C5H9N2O8Yb (C2221): calculated and measured properties

Volume. Calculations give 9.95 Å³/atom with r2SCAN+rVV10. Experiment gives 10.16 Å³/atom (296 K, diffraction).